Computed values

MgGeO2 in C2/m (at 10 GPa) was studied in HSE06@PBE, where its calculated smallest direct gap equals 3.874 eV.
Within GGA-PBE, Cs₃IBr₂ in #187 is found to have a lowest q = 0 optical phonon frequency ν_opt (minus sign if imaginary) of 26.62 cm-1.
Within PBEsol+D3, CdHgSTe in P3m1 (+1% uniaxial strain along [0001]) is found to have a strain energy per atom of 0.502 meV per atom and an applied uniaxial stress (σ > 0 for tension) of 0.550 GPa.
Within rev-vdW-DF2, W₄Mo in #166 is found to have a volume per atom of 15.9 Å^3/atom.
Within r2SCAN meta-GGA, hcp ruthenium in #194 (at 4 GPa) is found to have a mean density of states in a window of roughly ±0.2 eV centred on E_F of 0.782 states/eV per atom.
Within PW91, InBAs₂ in #156 is found to have a volume per atom of 21.0 Å^3/atom.
Si₃C in #11 was studied in r2SCAN meta-GGA, where its d_avg (Si site to first-shell neighbours) equals 2.157 Å.
C15 CaNi₂ was studied in PET-OMat-S (machine-learned potential), where its volume per atom equals 15.4 Å^3/atom.
Hg2STe in P3m1 (+1% biaxial strain in the (0001) plane, other dimensions held) was studied in PET-OMat-S (machine-learned potential), where its strain energy per atom equals 1.740 meV per atom and its average in-plane normal stress (+ tensile, − compressive) equals 0.849 GPa.
CdB₂ZrO₆ in #148 was studied in GGA-PBE, where its reciprocal of the direction-averaged inverse hole effective mass equals 1.242 m₀.
Within PBEsol0, In₂GaAl₃N₆ in #156 is found to have a calculated electronic band gap of 2.81 eV.
Within r2SCAN meta-GGA, ScTlSe2 in R-3m (-3.6% uniaxial strain along [0001], other dimensions held) (remark: without LO-TO splitting) is found to have an ω_max(Γ) of 270 cm-1.
As measured, unstrained TiO2 (I41/amd) has a volume of 11.36 Å³/atom (diffraction). anatase titanium dioxide in #141 (+1.5% (001) biaxial strain) was studied in GGA-PBEsol, where its volume per atom equals 11.4 Å^3/atom.
MnZnTiO₄ in #74 was studied in PW91, where its net spin moment equals 0.70 μ_B/atom.
When unstrained PbTiO3 (P4mm) is measured, the volume is 12.67 Å³/atom (158 K, diffraction). Within r2SCAN meta-GGA, tetragonal lead titanate in #99 (uniaxial strain ε = +1.6% along [110]) is found to have a volume per atom of 12.9 Å^3/atom.
Within GLLB-SC, orthorhombic zinc silicon nitride (uniaxial strain ε = -1% along [001]) is found to have a reciprocal of the direction-averaged inverse hole effective mass of 1.230 m₀.
CdIn₂SnSb₄ in #8 was studied in GGA-PBE (remark: doubtful), where its mean density of states in a window of roughly ±0.2 eV centred on E_F equals 0.043 states/eV per atom.
Li₄SrSe₂Br₂ in #123 (uniaxial strain ε = -0.75% along [110]) was studied in GGA-PBE, where its volume per atom equals 26.0 Å^3/atom.
HgZnSSe in R3m was studied in SevenNet-l3i5+D3(BJ) (machine-learned potential), where its lowest q = 0 optical phonon frequency ν_opt (minus sign if imaginary) equals 32.96 cm-1.
HfTa₂C₃ in #139 was studied in WC (remark: doubtful: it includes the strain energy of another functional's geometry), where its ΔH_f equals -0.86 eV/atom.
Within PET-OMAD-S (machine-learned potential), YAl₂N₃ in #71 is found to have a ΔH_f of -1.30 eV/atom.
NbSi₄C₅ in #119 was studied in PET-OMat-S (machine-learned potential), where its volume per atom equals 11.3 Å^3/atom.
Within GGA-PBEsol, InAl₃P₄ in #6 is found to have a calculated electronic band gap of 1.45 eV.
A sheet of GaAsP₂ (ε_xx = +1.5%, other strain components zero, x ∥ shortest lattice vector) was studied in WC, where its strain energy per atom equals 1.614 meV per atom and its uniaxial stress (tension positive) equals 1.109 N/m.